DFT results

Formula  Space group  System  Theory  Remark  Result  expt.
rhombohedral CsYIn2Br6  No. 146  -  LDA  doubtful: it relaxed to a cell whose proportions differ from the given one's by over 8%  E_form -1.7 eV per atom  -
trigonal BaTlO6I  No. 149  -  SevenNet-0 (machine-learned potential)  without LO-TO splitting  highest phonon wavenumber at q = 0 (without LO–TO splitting) 631 cm⁻¹  -
MgAs2O6  P-31m  -0.8% uniaxial strain along [11-20]  SevenNet-l3i5 (machine-learned potential)  -  strain energy 0.531 meV/atom; applied uniaxial stress (σ > 0 for tension) -2.033 GPa  -
rhombohedral ordered Cd0.8Zn0.2S0.8Se0.2  No. 160  +3.6% (0001) biaxial strain, out-of-plane dimension fixed  r2SCAN  -  strain energy 25.96 meV/atom; average in-plane stress (σxx + σyy)/2 (tensile > 0) 4.306 GPa  -
Ba3CoN2O  P4/mmm  -  LDA  -  N(E) within ~0.2 eV of EF 0.609 states/eV per atom; spin polarization around the Fermi energy 16.99 %; largest atomic spin magnetic moment 0.978 μ_B  -
orthorhombic Ti2Mo2C3N  No. 65  -  HSE06  -  calculated bandgap 0.0 eV  -
MgCdO2  C2/c  -  HSE06  doubtful: it includes the strain energy of another functional's geometry  E_form -1.7 eV per atom  -
trigonal In2NAs  No. 156  -  r2SCAN+SOC  -  N(E) within ~0.4 eV of EF 0.114 states/eV per atom  -
AgCuZn4  P4/mmm  -  PBEsol  without LO-TO splitting  highest phonon wavenumber at q = 0 (without LO–TO splitting) 222 cm⁻¹  -
rhombohedral MnCaSe2  No. 166  -  HSE06  not the ground state  calculated bandgap 2.0 eV  -
BaSrBi10  C2/m  +2.25% shear strain between [010] and [100]  PBEsol  -  lowest zone-centre optic mode frequency (negative when imaginary) 16.96 cm⁻¹  -
rhombohedral ordered SnSi1.5Ge0.5C2  No. 160  at 1.5 GPa  PBEsol  -  N(E) within ~0.2 eV of EF 0.128 states/eV per atom  -
monoclinic Ca2Tl3Al  No. 8  -  BEEF-vdW  -  volume per atom 29 Å3/atom  -
tetragonal CaLa2Zn3  No. 123  -  BEEF-vdW  -  volume per atom 27 Å3/atom  -
InGa3PBi3  Amm2  -  PBEsol  -  volume per atom 30 Å3/atom  -
tetragonal ordered MgS0.2Te0.8  No. 119  -  PBEsol+D3(BJ)  -  bulk modulus B 42 GPa  -
BaSrPd2Ag  C2  -  r2SCAN  -  N(E) within ~0.4 eV of EF 0.367 states/eV per atom; highest Γ-point phonon frequency of the simulation cell 145.9 cm⁻¹; mixing energy relative to Sr2Pd2Ag and Ba2Pd2Ag in the Immm structure 6.087 meV/atom  -
tetragonal Cu2CrS4  No. 111  +2% (001) biaxial strain, out-of-plane dimension fixed  r2SCAN+rVV10  -  calculated bandgap 0.3 eV  -
SrScAu2Ga2  P-3m1  on the lattice of SrYAu2Ga2  PBEsol  -  mean nearest-neighbor separation 2.833 Å; mean bond length between the Sc site and its 12 nearest neighbours 2.985 Å  -
tetragonal Sr2CaAu  No. 99  -  HISS  -  N(E) within ~0.2 eV of EF 0.797 states/eV per atom  -
beta-cristobalite silica  No. 122  -  PBEsol+D3  doubtful: it relaxed to a cell whose proportions differ from the given one's by over 8%  volume per atom 13 Å3/atom  SiO2 (P3221): volume = 12.58 Å³/atom (298 K, diffraction)
monoclinic CsLi2Au3Br6  No. 12  -  B1WC  -  calculated lowest direct bandgap 3.765 eV  -
orthorhombic Sc3In2AlN6  No. 38  -  WC  -  calculated bandgap 0.8 eV  -
rhombohedral ordered Mg0.5Zn0.5O  No. 160  uniaxially strained by -4.5% along [11-20]  PBEsol  -  lowest zone-centre optic mode frequency (negative when imaginary) 97.81 cm⁻¹; isotropic average of the lattice thermal conductivity tensor at 300 K 39.79 W/m-K; κ_lat ⊥ c at 300 K 45.18 W/m-K; c-axis κ_lat at 300 K 29.02 W/m-K; mean κ_lat of the monoisotopic crystal at T = 300 K 43.16 W/m-K  -
monoclinic ordered In0.5Ga0.25Al0.25Te  No. 5  -  PET-MAD-S 1.6 (machine-learned potential)  without LO-TO splitting  highest phonon wavenumber at q = 0 (without LO–TO splitting) 317 cm⁻¹  -
Ru3PdAl4  Im-3m  -  LAK  -  N(E) within ~0.4 eV of EF 0.514 states/eV per atom  -
cubic Sc2IrCu  No. 225  -  SCAN+rVV10  -  volume per atom 16 Å3/atom  -
trigonal HfTiSnO6  No. 149  -  HISS  -  calculated lowest direct bandgap 4.943 eV  -
ScNiAl  P63/mmc  -  r2SCAN  -  E_form -0.6 eV per atom  -
TaVCu6Zn4  I4/mmm  -  BLYP  -  N(E) within ~0.4 eV of EF 0.503 states/eV per atom  -
B2AsSb  P-4m2  -2.25% uniaxial strain along [001]  r2SCAN  -  unit cell dimension a 3.567 Å; lattice parameter c 4.930 Å; density 5.778 g/cc; mean nearest-neighbor separation 2.141 Å; minimum first-shell distance around B 2.112 Å; longest B–X distance (X = first-shell neighbor) 2.227 Å  -
trigonal Mo3TiV2C6  No. 156  -  PET-OMAD-S (machine-learned potential)  -  elastic modulus C44 172.2 GPa; ν (Hill average) 0.292; longitudinal sound velocity vl (polycrystalline) 8.211 km s⁻¹; S-wave velocity of the polycrystalline material 4.449 km s⁻¹; θD from elastic constants 694.7 K  -